NiRb2Br6 in I4/mmm; r2SCAN+rVV10; calculated VBM–CBM gap 0.3 eV
Na2BaH3I in I4mm; HSE06; calculated VBM–CBM gap 4.1 eV
CuKS in P4/nmm; r2SCAN+rVV10; calculated VBM–CBM gap 1.0 eV
MgN2 in I4/mmm; r2SCAN; calculated VBM–CBM gap 0.0 eV
Tl2MgC2O6 in R-3m; r2SCAN; calculated VBM–CBM gap 3.6 eV
zinc phosphorus trisulfide (Zn2P2S6) in P-1, non-spin-polarized; r2SCAN+rVV10; calculated VBM–CBM gap 3.1 eV; vs measured: Zn2P2S6 (C2/m): optical gap = 3.3 eV (taking the gap as direct, at room temperature, from a Tauc plot of absorption, on a single crystal)
MgBa3Te2F4 in I-4m2; HSE06; calculated VBM–CBM gap 3.2 eV
Li15AgS8 in F-43m; r2SCAN+rVV10; calculated VBM–CBM gap 3.5 eV
silver tricyanomethanide (AgC4N3) in P2_1/m; HSE06; calculated VBM–CBM gap 3.5 eV
KNa2B3F12 in C222; r2SCAN+rVV10; calculated VBM–CBM gap 8.6 eV
PbNi2I3Cl3 in P3; HSE06; calculated VBM–CBM gap 2.7 eV
CsCl-type HgLa in Pm-3m; r2SCAN; calculated VBM–CBM gap 0.0 eV
La2H5 in P6_3/mmc; r2SCAN+rVV10; calculated VBM–CBM gap 0.0 eV
Sr4As2O in I4/mmm; DD-r2SCANH with spin-orbit coupling; calculated VBM–CBM gap 2.2 eV
LuTeI in Pmmn; an optimally tuned hybrid with spin-orbit coupling; calculated VBM–CBM gap 2.2 eV
cinnabar-type mercury selenide; HSE06; calculated VBM–CBM gap 1.6 eV; vs measured: HgSe (F-43m): band gap = 0.0 eV (zero-gap material)
CoBaLiH6 in R3m; HSE06; calculated VBM–CBM gap 4.3 eV
ReCs3N3 in C2/m; HSE06; calculated VBM–CBM gap 1.8 eV
Cu3CsO2 in P-3m1; DD-r2SCANH with spin-orbit coupling; calculated VBM–CBM gap 3.3 eV
La2OC2N4 in C2/c; DD-r2SCANH with spin-orbit coupling; calculated VBM–CBM gap 5.4 eV
ScZnCuF6 in R3; r2SCAN; calculated VBM–CBM gap 1.7 eV
SnLi2TeO6 in Pnn2; DD-r2SCANH with spin-orbit coupling; calculated VBM–CBM gap 5.7 eV; vs measured: band gap = 4.0 eV
Lu6CaRb7F27 in Imm2; HSE06; calculated VBM–CBM gap 6.0 eV
Cs2Sr(N3)4 in Cmcm; HSE06; calculated VBM–CBM gap 5.2 eV